DFT results

According to r²SCAN, Mn2Ni4AlGe (R-3m, no. 166) has a formation energy from the elements of -0.40 eV per atom.

According to GGA-PBE, Eu5As2Te (I4/mcm) has a formation energy from the elements of -1.17 eV per atom.

At the r²SCAN level, NaLi2Mg2H7 (I4/mmm, no. 139) shows a formation energy from the elements of -0.32 eV per atom.

At the GGA-PBE level, Ag2BaSiTe4 (I-42m, no. 121) shows a formation energy from the elements of -0.53 eV per atom.

At the GGA-PBE level, ScFe2Co (R-3m, no. 166) shows a formation energy from the elements of -0.21 eV per atom.

According to r2SCAN+rVV10, Ba2CeTa2N6 (I4/mmm, no. 139) has a formation energy from the elements of -1.55 eV per atom.

According to HSE, Li2S (P-62m, no. 189) has a formation energy from the elements of -1.39 eV per atom. In experiments on Li2S (Fm-3m), the formation enthalpy is -441.4 kJ/mol, or -1.525 eV/atom (298 K).

According to r²SCAN, KMn(CO3)F (P-6c2, no. 188) has a formation energy from the elements of -2.11 eV per atom.